Computed values

vanadium chromium molybdenum germanide (V$_{3}$Cr$_{6}$Mo$_{3}$Ge$_{4}$) (P1)
functional: DFT (PBEsol)
volume: 12.8 Å³ per atom

InGa$_{4}$P$_{3}$NSb (Cm)
functional: DFT (PBEsol)
volume: 20.4 Å³ per atom

Ti3Co4Zn (C2/m)
functional: DFT (PBEsol)
volume: 12.2 Å³ per atom

intermetallic Au$_{2}$InBi (P$\bar{6}$m2)
functional: DFT (PBEsol)
volume: 23.5 Å³ per atom

Mo$_{3}$PtSe$_{3}$STe$_{4}$ (Cm)
functional: r2SCAN meta-GGA
volume: 23.6 Å³ per atom

intermetallic PdCuAu$_{3}$ (Cm)
functional: r2SCAN meta-GGA
volume: 15.9 Å³ per atom

TiCr3C2N2 (C2/m)
functional: HSEsol
volume: 8.3 Å³ per atom

magnesium zinc oxide (MgZn$_{2}$O$_{3}$) (Pmn2$_{1}$)
functional: PET-MAD-S 1.6 (machine-learned potential)
volume: 11.8 Å³ per atom

yttrium rhodium aluminum germanide (Y$_{2}$RhAl$_{4}$Ge$_{2}$) (I4/mmm)
functional: r2SCAN meta-GGA
volume: 19.1 Å³ per atom

HfNbZr$_{2}$Ti$_{4}$As$_{4}$ (Amm2)
functional: DFT (PBEsol)
volume: 16.7 Å³ per atom

intermetallic Fe$_{5}$Ag$_{4}$Ni (Pmmm)
functional: PET-OMat-S (machine-learned potential)
volume: 14.3 Å³ per atom

BeZn$_{3}$Se$_{2}$S$_{2}$ (Cmm2)
functional: PET-MAD-S 1.6 (machine-learned potential)
volume: 19.7 Å³ per atom

intermetallic Nb$_{3}$Ag$_{2}$ (I4/mmm)
functional: DFT (PBEsol)
volume: 17.2 Å³ per atom

Nb$_{4}$Fe$_{2}$NiPtSn$_{4}$ (I$\bar{4}$)
functional: vdW-DF3-opt2
volume: 18.1 Å³ per atom

Cs$_{4}$Ca$_{2}$Cl$_{4}$IBr$_{3}$ (Amm2)
functional: MACE-MPA-0 (machine-learned potential)
volume: 40.1 Å³ per atom

Ga$_{2}$In$_{2}$B$_{2}$AsSb$_{5}$ (Pmm2)
functional: r2SCAN meta-GGA
volume: 25.7 Å³ per atom

zirconium titanium sulfide (ZrTiS$_{4}$) (P2/m)
functional: r²SCAN+D3(BJ)
volume: 20.9 Å³ per atom

InAl2N3 (Imm2)
functional: PET-OMat-S (machine-learned potential)
volume: 12.2 Å³ per atom

rubidium gold chloride (Rb$_{2}$AuCl) (R$\bar{3}$m)
functional: DFT (PBEsol)
volume: 37.7 Å³ per atom

Ti2TaNi2Al5 (P4/mbm)
functional: EAM (force field)
remark: doubtful: it relaxed to a cell whose proportions differ from the given one's by over 8%
volume: 16.1 Å³ per atom

intermetallic TiIrPdCu (F$\bar{4}$3m)
functional: DFT (PBEsol)
volume: 13.7 Å³ per atom

monoclinic CoGe
functional: r2SCAN meta-GGA
volume: 13.0 Å³ per atom

intermetallic Pt$_{5}$PdAg$_{2}$ (Fmmm)
functional: DFT (PBEsol)
remark: doubtful: it relaxed to a cell whose proportions differ from the given one's by over 8%
volume: 15.3 Å³ per atom

Sc$_{2}$Ti$_{2}$Ge$_{2}$N (I4/mmm)
functional: DFT (PBEsol)
volume: 16.0 Å³ per atom

lithium gallium sulfide (LiGaS$_{2}$) (I$\bar{4}$2d)
functional: PET-MAD-S 1.6 (machine-learned potential)
volume: 20.0 Å³ per atom
expt.: LiGaS2 (Pna21): volume = 20.01 Å³/atom (diffraction)

intermetallic Cu$_{7}$Al (R$\bar{3}$m)
functional: PET-OMat-S (machine-learned potential)
volume: 12.2 Å³ per atom

lanthanum copper oxide (La$_{2}$Cu$_{2}$O$_{5}$) (C2/m)
functional: DFT (PBEsol)
volume: 13.8 Å³ per atom
expt.: La2Cu2O5 (Pbam): volume = 12.52 Å³/atom (296 K, diffraction)

strontium telluride (SrTe) (P6$_{3}$/mmc)
functional: DFT (PBEsol)
volume: 36.7 Å³ per atom

Fe2Co3Sb4 (Cm)
functional: SevenNet-l3i5 (machine-learned potential)
volume: 16.8 Å³ per atom

lead chloride (PbCl$_{3}$) (Fm$\bar{3}$m)
functional: DFT (PBEsol)
volume: 37.6 Å³ per atom

A15 Cr3Rh (Pm-3n)
functional: r2SCAN meta-GGA
volume: 12.1 Å³ per atom

intermetallic Ti$_{4}$Ni$_{7}$AgAl$_{4}$ (P$\bar{4}$3m)
functional: vdW-DF2
volume: 14.0 Å³ per atom